Simulation summary

Formula, Symmetry, Case, Theory, Volume [Å³ per atom], expt.
GeBi4Te7, P-3m1, +3% (0001) biaxial strain, vdW-DF-cx, 34.2, -
CdGeSeTe, R3m, -, PBE, 25.9, -
zinc blende hafnium(IV) carbide, F-43m, "ε_[001] = +1.5%, uniaxial", PET-OMat-S+D3(BJ) (machine-learned potential), 15.7, -
Al4CuRu, Cmmm, -0.5% (100) biaxial strain, r2SCAN, 13.8, -
ordered Sn0.5Si1.5GeC, P3m1, -, GFN1-xTB (tight binding), 17.5, -
RhTi, P4/mmm, -, SevenNet-0 (machine-learned potential), 15.1, volume 14.60 Å³/atom (diffraction)
ordered Si1.5Ge1.5N4, Pm, +2.4% (001) biaxial strain, PET-OMat-S (machine-learned potential), 12.0, -
Co3Ta3Ge2Si, P-6, -, RPBE, 14.2, -
Ni6BSn2, P-62m, -, PBE, 12.7, -
Pt2CoCa7O12, C2, -, PBE+U, 12.8, -
Pb2BiTaO6, Pmm2, -, rev-vdW-DF2, 17.0, -
defect chalcopyrite HgGa2Se4, I-4, -, PET-OMat-S (machine-learned potential), 27.2, -
HgGeSeTe, P4/mmm, -, PET-OMat-S (machine-learned potential), 26.3, -
Pb2SnS3, I4/mmm, "ε_[001] = +1.5%, uniaxial", SCAN, 26.0, -
ordered Ge2.5Si0.5N4, R-3m, -, PBEsol, 9.7, -
MoVC2, Pmma, +0.5% biaxial strain in the (010) plane, PBE, 10.0, -
Ag2Na, Fd-3m, P = 2.5 GPa, WC, 19.5, Ag2Na (Fd-3m) at ambient pressure: volume 20.72 Å³/atom (diffraction)
ZnAgPt6, P4/mmm, -, PBEsol, 14.9, -
GeSiO4, P-421m, +0.5% uniaxial strain along [001], PBEsol, 8.6, -
RhCuAl2, P4/mmm, -, PBE, 13.5, -
CrNb2ZrN4, Cm, -, PBE, 10.8, -
InNiCuAg, F-43m, -, PBEsol, 14.8, -
InGa5As6, Pmm2, -, MACE-MPA-0+D3(BJ) (machine-learned potential), 23.8, -
ordered Sn0.5Si0.5O2, I-4, -, optB88-vdW, 16.5, -
WMoS3Se, P3m1, -, PET-OMat-S+D3(BJ) (machine-learned potential), 18.1, -
nickel (Ni), -, -, LDA, 10.0, volume 10.94 Å³/atom (diffraction)
alpha-Sr3P2O8, -, -, MACE-MPA-0 (machine-learned potential), 13.3, volume 12.76 Å³/atom (diffraction)
rock salt stannous selenide, -, -1% (001) biaxial strain, r2SCAN, 26.6, unstrained SnSe (Fm-3m): volume 27.27 Å³/atom (diffraction)
Si2CGe, I-42d, +0.75% (100) biaxial strain, PET-OMat-S (machine-learned potential), 15.3, -
Sn2Si5Ge7, Imm2, Imm2 order with 29% unlike pairs, PET-OMAD-S (machine-learned potential), 23.1, -
tetragonal monostrontium ruthenate, I4/mcm, "ε_[110] = +3%, uniaxial", PBE, 12.6, unstrained SrRuO3 (Pnma): volume 12.08 Å³/atom (diffraction)
SnGeSiO6, P2, -, MACE-MPA-0 (machine-learned potential), 17.6, -